Calculated properties

formula  space group  case  measured  method  remark  result
tetragonal Th2N2Se  #139  -  -  r2SCAN meta-GGA  -  lowest zone-center optical phonon frequency (negative if imaginary) 51.88 cm^-1; average ε_∞ 7.752; n_avg (long-wavelength limit, mean over directions) 2.784
InAlO3  C2/m  -  -  SevenNet-0+D3(BJ) (machine-learned potential)  without LO-TO splitting  top zone-centre optical mode 760 cm^-1
rhombohedral Na2BiSbO6  #146  +2% biaxial strain parallel to (0001)  -  DFT (PBE)  -  perpendicular strain ε_⊥ along the (0001) normal -1.089 %
orthorhombic Rb2CuCl4 (rubidium tetrachlorocuprate(II))  #64  +1% biaxial strain parallel to (001)  -  vdW-DF-cx  -  maximum spin magnetic moment on a single atom 0.452 μB
TiSn2S4Se2  P-3m1  +1.6% biaxial strain in the (0001) plane  -  PBE+D3(BJ)  -  cell parameter a 3.696 angstrom; lattice parameter c 17.19 angstrom; mass density 4.666 g/cc; average nearest-neighbour interatomic distance 2.580 angstrom; distance from tin to the closest atom in its first coordination shell 2.593 angstrom; longest Sn bond length in the first coordination shell 2.690 angstrom
Zn3CdTe4  P-43m  -  -  Stillinger-Weber (force field)  -  volume per atom 29.7 Å³ per atom
rock-salt CsF  Fm-3m  -  static permittivity 8.108 (300 K)  DFT (PBEsol)  -  static dielectric constant 9.4
InS (indium(II) sulfide)  -  ultrathin sheet, uniaxially strained in-plane by +1.6%, normal to a shortest lattice vector  -  PBE+D2  -  ionization potential 6.32 eV
Eu3In3Bi4  I-43d  -  -  PBE+U  -  cell parameter a 11.09 angstrom
WCrO6  P21/m  +2% biaxial strain in the (001) plane  -  DFT-LDA  -  effective mass of electrons 1.36 mₑ
rhombohedral TaWC2  #166  uniaxial [0001] strain of +3.6%, laterally clamped  -  DFT (PBE)  -  electronic density of states near the Fermi level (within about 0.2 eV) 0.397 states/eV per atom; average electron speed at the Fermi level 7.335 10⁵ m/s; E(ε) − E(0) 23.27 meV/atom; uniaxial tensile stress (negative in compression) 18.47 GPa
h-boron nitride  -  -1% biaxial strain parallel to (0001)  -  BLYP  -  effective mass of electrons 0.53 mₑ
orthorhombic SrRuO3 (monostrontium ruthenate)  #74  +3% biaxial strain parallel to (001)  unstrained SrRuO3 (Pnma): ordered moment 1.4 μB (for Ru, neutron powder diffraction)  DFT (PBEsol)  -  electronic density of states near the Fermi level (within about 0.2 eV) 0.469 states/eV per atom; spin polarization near E_F -33.23 %; maximum spin magnetic moment on a single atom 0.963 μB; E(ε) − E(0) 17.13 meV/atom; mean in-plane stress (negative in compression) 7.536 GPa
rhombohedral Mg2TiGeO6  #146  -  -  SCAN  doubtful: it includes the strain energy of another functional's geometry  ΔH_f -2.84 eV atom⁻¹
trigonal Hf3SnS8  #164  +3% biaxial strain parallel to (0001)  -  GLLB-SC  -  harmonic mean of the directional hole effective masses 0.746 mₑ
TaWSe4  P-6m2  +1% biaxial strain in the (0001) plane  -  rev-vdW-DF2  -  calculated bandgap energy 0.00 eV
rhombohedral Fe2CoPt  #160  -  -  EAM (force field)  -  Hill shear modulus 44.32 GPa; polycrystalline Young's modulus (Hill) 121.4 GPa; single-crystal elastic constant C11 251.6 GPa; single-crystal elastic constant C12 128.8 GPa; single-crystal elastic constant C13 94.25 GPa; single-crystal elastic constant C33 257.0 GPa
Sb2SeTe2  -  ultrathin sheet, in-plane ε_xx = ε_yy = -0.5%  -  DFT (PBEsol)  -  E(ε) − E(0) 0.578 meV/atom; mean in-plane stress (σ_xx + σ_yy)/2 (negative in compression) -0.431 N/m
rhombohedral Si2GeSn  #160  under uniaxial strain of +2.4% in the [1-100] direction  -  DFT-LDA  -  E(ε) − E(0) 4.799 meV/atom; uniaxial tensile stress (negative in compression) 2.641 GPa
orthorhombic Ge3Si5  #25  +2% biaxial strain parallel to (001)  -  DFT (PBEsol)  -  volume per atom 21.6 Å³ per atom
BSbO4  I-4  -  -  DFT (PBEsol)  -  calculated lowest direct bandgap 2.924 eV
WTiO4  Cmmm  +2.4% uniaxial strain along [010]  -  DFT (PBEsol)  -  electronic density of states near the Fermi level (within about 0.2 eV) 0.583 states/eV per atom; E(ε) − E(0) 7.625 meV/atom; uniaxial tensile stress (negative in compression) 9.554 GPa
zinc-blende GaN  F-43m  -  band gap 3.3 eV (cubic)  DFT-LDA  -  calculated bandgap energy 1.56 eV
orthorhombic Cu3Sn  #59  -  -  DFT-LDA  -  electronic density of states near the Fermi level (within about 0.2 eV) 0.285 states/eV per atom
orthorhombic SrCaHf2O6  #25  -  -  PBE0@PBE  -  calculated lowest direct bandgap 6.474 eV
BaPb2Zr3O9  Amm2  +3% uniaxial strain along [100], other dimensions held  -  DFT (PBEsol)  -  E(ε) − E(0) 9.812 meV/atom; uniaxial tensile stress (negative in compression) 7.285 GPa
Ba2LaNbSe6  C2/m  -  -  SevenNet-l3i5 (machine-learned potential)  without LO-TO splitting  top zone-centre optical mode 242 cm^-1
scheelite-type potassium tetraoxotechnetate(VII)  #88  -  volume 16.99 Å³/atom (diffraction)  DFT-LDA  -  volume per atom 15.2 Å³ per atom
tetragonal IrCoNiSi6  #107  -1.5% biaxial strain parallel to (001)  -  DFT (PBE)  -  electronic density of states near the Fermi level (within about 0.2 eV) 0.270 states/eV per atom; E(ε) − E(0) 2.934 meV/atom; mean in-plane stress (negative in compression) -2.119 GPa
orthorhombic CdHgTe2  #26  -  -  PBEsol+D3(BJ)  -  calculated bandgap energy 0.00 eV
hexagonal Lu3Sc5Se  #189  -  -  PET-OMat-S (machine-learned potential)  -  incompressibility 52 GPa
orthorhombic HfSnO4  #47  using the HfTiO4 cell parameters  -  DFT (PBEsol)  -  harmonic mean of the directional hole effective masses 1.566 mₑ